Calculated properties

formula & symmetry & case & method & remark & result & experimental value \\
\hline
PNO₂H₆ & C2/m & - & optB88-vdW & - & volume 8.5 Å³/atom & PNO2H6 (Cmme): volume 8.51 Å³/atom (diffraction) \\
Cs4Sn3PbSb4 & P3m1 & -0.8% biaxial strain in the (10-10) plane & SevenNet-0 (machine-learned potential) & - & energy relative to the unstrained cell 0.345 meV/atom; mean in-plane stress, positive in tension -0.165 GPa & - \\
ZrVNiSi₃ & Amm2 & - & PBEsol & - & density of states within about 0.2 eV of the Fermi level 0.757 states/eV per atom; shear modulus (Hill average) 67.92 GPa; Young's modulus (Hill average) 177.4 GPa; Poisson's ratio (Hill average) 0.306; longitudinal speed of sound in a polycrystal 6.617 km/s; transverse speed of sound in a polycrystal 3.501 km/s & - \\
HfTa₃Nb₄ & P4/mmm & - & PET-OMat-S (machine-learned potential) & - & lowest optical phonon at the zone centre (negative if imaginary) 74.76 cm⁻¹ & - \\
ScInW₂N₆ & Pm & -3% biaxial (100) strain at constant perpendicular cell length & HSE06 & - & mean distance to the nearest neighbour 1.888 Å; shortest distance from In to its first shell of neighbours 2.098 Å; longest distance from In to its first shell of neighbours 2.436 Å & - \\
HgCd₃SeTe₃ & P3m1 & - & r2SCAN & without LO-TO splitting & highest zone-center phonon 180 cm-1 & - \\
Co₂Zn₂Ge & P3̄m1 & - & PET-OMat-S (machine-learned potential) & - & lowest optical phonon at the zone centre (negative if imaginary) 107.7 cm⁻¹ & - \\
Li₂Bi₂O₂SSe & P4mm & - & rev-vdW-DF2 & doubtful: it includes the strain energy of another functional's geometry & formation energy -1.23 eV/atom & - \\
Ta₃Ru₄Cu & Pmmm & uniaxially strained by +4.5% along [001] & HISS+SOC & - & density of states within about 0.2 eV of the Fermi level 0.089 states/eV per atom; energy relative to the unstrained cell 29.23 meV/atom; uniaxial stress, positive in tension 13.90 GPa & - \\
Al₅As₃Bi₂ & R3m & in the Al₅As₃Sb₂ lattice & r2SCAN & - & mean distance to the nearest neighbour 2.490 Å; mean distance from the Bi site to its 4 nearest neighbours 2.643 Å & - \\
NaCaCO₃F & P6̄m2 & - & PBEsol & without LO-TO splitting & highest zone-center phonon 1450 cm-1 & - \\
Ba₄B₂O₆BrCl & P3m1 & - & HSE06 & - & computed band gap 4.91 eV & - \\
L12-ordered Ni₃Co & - & (001)-plane biaxial strain: +2.4% & PBEsol & - & density of states within about 0.2 eV of the Fermi level 1.543 states/eV per atom; mean Fermi velocity 2.161 10⁵ m/s; spin polarisation near the Fermi level -79.47 %; largest spin moment on one atom 1.730 μB; energy relative to the unstrained cell 10.46 meV/atom; mean in-plane stress, positive in tension 6.016 GPa & unstrained Ni3Co (alloy, Fm-3m): ordered moment 1.9 μB (for Co, neutron diffuse scattering) \\
PdAuCuIn & Pmmm & - & HSE06 & doubtful: it includes the strain energy of another functional's geometry & formation energy -0.38 eV/atom & - \\
Ti₅MoC₃N₃ & P3m1 & - & SG4 & - & density of states within about 0.4 eV of the Fermi level 0.351 states/eV per atom & - \\
CsRbTlInO₄ & P2/m & - & MACE-MPA-0 (machine-learned potential) & - & formation energy -1.33 eV/atom & - \\
In₂AlP₂As & P3̄m1 & - & r2SCAN & - & density of states within about 0.2 eV of the Fermi level 0.404 states/eV per atom; Drude plasma energy (mean over directions) 4.988 eV; Drude plasma energy (in the basal plane) 5.038 eV; Drude plasma energy (along c) 4.887 eV; resistivity times mean free path, ρλ (mean over directions) 15.06 10⁻¹⁶ Ω m²; resistivity times mean free path, ρλ (in the basal plane) 14.53 10⁻¹⁶ Ω m² & - \\
ScBiAs₂Se₄Te₂ & Cm & - & rVV10 & - & electron effective mass 0.24 m_e & - \\
LuHfN & P6̄m2 & - & r2SCAN+SOC & - & density of states within about 0.2 eV of the Fermi level 0.364 states/eV per atom & - \\
Ga2Sc2BN5 & Imm2 & - & vdW-DF-C09 & - & computed smallest direct gap 1.862 eV & - \\
Pd₃PtSi₈ & Pm3̄m & - & SevenNet-0 (machine-learned potential) & without LO-TO splitting & highest zone-center phonon 236 cm-1 & - \\
In₄Al₂AsBi₅ & P3m1 & - & PBEsol & - & volume 34.2 Å³/atom & - \\
BaLaCuO4 & I4mm & - & HSE06 & doubtful: it relaxed to a cell whose proportions differ from the given one's by over 8% & lowest optical phonon at the zone centre (negative if imaginary) 94.89 cm⁻¹ & - \\
Ca₃Zn₃BiAs₂H₃ & R3 & in the Ca₃Zn₃BiSb₂H₃ lattice & r2SCAN & without LO-TO splitting & highest zone-center phonon 1326 cm-1 & - \\
Ca₂PdCu & Fm3̄m & - & r2SCAN & - & electron-phonon coupling constant λ 0.361; electrons' mean free path at 300 K 10.69 nm & - \\
Cu₈PdPt & P4/m & - & PBEsol & - & volume 12.1 Å³/atom & - \\
Lu₂C₃N₆ & R3̄c & uniaxially strained by +1.6% along [11̄00] & RS-DDH & - & computed band gap 6.29 eV & - \\
Pt₂S₃Se & Pm & - & vdW-DF-cx & - & volume 18.5 Å³/atom & - \\
InGaPAs & Pmm2 & - & HSE06 & - & formation energy -0.39 eV/atom & - \\
ScMg₃ & P6₃/mmc & - & PBEsol & - & density of states within about 0.2 eV of the Fermi level 0.929 states/eV per atom & - \\
Sn3Ge2S10 & P-3m1 & -0.8% biaxial strain in the (0001) plane & vdW-DF3-opt1 & - & computed smallest direct gap 0.940 eV & - \\
TaTi₂SiC₄ & P3m1 & uniaxially strained by -1.6% along [0001] & MACE-MPA-0 (machine-learned potential) & - & lowest optical phonon at the zone centre (negative if imaginary) 75.59 cm⁻¹ & - \\